Pt2Ga3Sn (space group R3m)
functional: PET-MAD-S 1.6 (machine-learned potential)
heat of formation: -0.58 eV/atom

rock-salt SrS (space group Fm-3m)
functional: r²SCAN
direction-averaged hole mass mh (harmonic mean): 0.564 m_e

trigonal CuNiCo (space group P3m1, #156)
functional: PET-OMat-S (machine-learned potential)
heat of formation: 0.05 eV/atom

zeta′-SnAu5
functional: GGA-PBE
mean density of states in a window of roughly ±0.2 eV centred on EF: 0.264 states/eV per atom

monoclinic Al3GaN4 (space group Cm, #8), (001) in-plane biaxial strain of -1.2%
functional: GGA-PBEsol
lattice parameter a: 11.31 Å
b-axis length: 3.093 Å
lattice parameter c: 5.437 Å
theoretical density: 4.077 g cm⁻³
mean nearest-neighbour distance: 1.887 Å
minimum first-shell distance around Al: 1.875 Å

trigonal Ga7InSe8 (space group P3m1, #156)
functional: PBE+D3(BJ)
volume: 25.1 Å³/atom

Ta2NbSi6 (space group C222)
functional: PET-OMat-S (machine-learned potential)
K0: 178 GPa

ilmenite-type LiTaO3 (space group R-3)
functional: vdW-DF-cx
frequency of the lowest Γ-point optical mode (negative values denote imaginary frequencies): 120.8 cm^-1

hexagonal Na6SbBi (space group P-6m2, #187)
functional: revPBE
volume: 32.0 Å³/atom

rhombohedral TiZrHfS6 (space group R3, #146)
functional: LDA
volume: 19.7 Å³/atom

4H-ZnS (space group P63mc), started as P63mc
functional: GGA-PBE
volume: 20.2 Å³/atom
measured: volume 19.81 Å³/atom (4-layer polytype, diffraction)

hexagonal MoN (molybdenum mononitride) (space group P63/mmc, #194), (0001) in-plane biaxial strain of -1%
functional: LDA
mean density of states in a window of roughly ±0.2 eV centred on EF: 0.369 states/eV per atom
E_strain: 4.873 meV per atom
direction-averaged in-plane stress σip (positive for tension): -8.082 GPa

monoclinic Al6Pt5Pd (space group C2/m, #12)
functional: GGA-PBEsol
calculated bandgap energy: 0.00 eV

monoclinic Sn2GeSi (space group Pm, #6), applied [010]–[100] shear of +1.2%
functional: SevenNet-0 (machine-learned potential)
E_strain: 0.194 meV per atom
shear component of the stress tensor: 0.180 GPa

trigonal Cd2SSe (space group P3m1, #156), +3% axial strain in the [0001] direction
functional: revTPSS
E_strain: 4.011 meV per atom
axial stress under uniaxial loading (tensile positive): 1.698 GPa

rhombohedral GaAlO3 (space group R3c, #161), (0001) in-plane biaxial strain of +2.4%
functional: PBE0
calculated bandgap energy: 6.29 eV
measured: GaAlO3 (alloy, R-3c): band gap 6.45 eV (film, XPS energy-loss onset)

hexagonal Re3Sb2S3 (space group P-62m, #189)
functional: GGA-PBEsol
theoretical density: 10.51 g cm⁻³
mean nearest-neighbour distance: 2.488 Å
lattice parameter a: 7.104 Å
lattice parameter c: 3.246 Å
⟨dNN⟩ (Sb site, 14-fold coordination): 2.950 Å

hexagonal VPtSi (space group P63/mmc, #194), (0001) in-plane biaxial strain of -1.5%
functional: rSCAN
mean density of states in a window of roughly ±0.2 eV centred on EF: 0.616 states/eV per atom
DOS spin polarization near EF: 40.71 %
largest local magnetic moment (spin contribution): 1.981 μ_B

Ir2PtNiSi4 (space group Pm), -1.2% uniaxial strain along [100]
functional: GGA-PBE
mean density of states in a window of roughly ±0.2 eV centred on EF: 0.222 states/eV per atom
E_strain: 1.924 meV per atom
axial stress under uniaxial loading (tensile positive): -3.604 GPa

monoclinic AuSbV2O7 (space group C2, #5), (001) in-plane biaxial strain of +3%
functional: GGA-PBEsol
conduction-band effective mass: 1.94 m_e

zinc-blende gallium monoarsenide, -4.5% axial strain in the [111] direction
functional: PBE+D3(BJ)
frequency of the lowest Γ-point optical mode (negative values denote imaginary frequencies): 271.9 cm^-1

rutile germanium oxide (space group P42/mnm, #136)
functional: HSE06@PBE
calculated bandgap energy: 3.42 eV
measured: band gap 4.68 eV (rutile)

Sn2PbBaF8, atomically thin sheet, ε_biax = +1.5% in plane
functional: HSE06
electron affinity: 1.37 eV

cubic CsPbI3 (caesium lead iodide) (space group Pm-3m, #221), in the unit cell of CsPbBr3
functional: HSE06
calculated bandgap energy: 1.13 eV

monoclinic SiGe3O8 (space group C2, #5), +3% axial strain in the [100] direction
functional: optB88-vdW
calculated bandgap energy: 3.74 eV

orthorhombic TiGe2O6 (space group C222, #21), in the unit cell of SnGe2O6
functional: LDA
remark: doubtful
direction-averaged hole mass mh (harmonic mean): 3.362 m_e

trigonal ZnHgS2 (space group P3m1, #156)
functional: GW (G0W0 from PBE)
calculated Eg^dir: 0.917 eV

fluorite-type CoSi2 (space group Fm-3m), at 2 GPa
functional: GGA-PBE
mean density of states in a window of roughly ±0.2 eV centred on EF: 0.336 states/eV per atom
mean carrier speed at the Fermi energy: 7.557 10⁵ m/s

KCsClI (space group P4/mmm)
functional: GGA-PBEsol
conduction-band effective mass: 0.40 m_e

rhombohedral PdO8ICl (space group R3, #146)
functional: r2SCAN+rVV10
theoretical density: 4.208 g cm⁻³
mean nearest-neighbour distance: 1.666 Å
lattice parameter a: 5.030 Å
lattice parameter c: 21.44 Å
⟨dNN⟩ (Pd site, 6-fold coordination): 2.176 Å

MnBi2Se4 (space group R-3m)
functional: optB88-vdW
net magnetic moment μ: 0.71 μ_B/atom

TlF (thallous fluoride), atomically thin sheet
functional: HSE06@PBE
calculated bandgap energy: 4.53 eV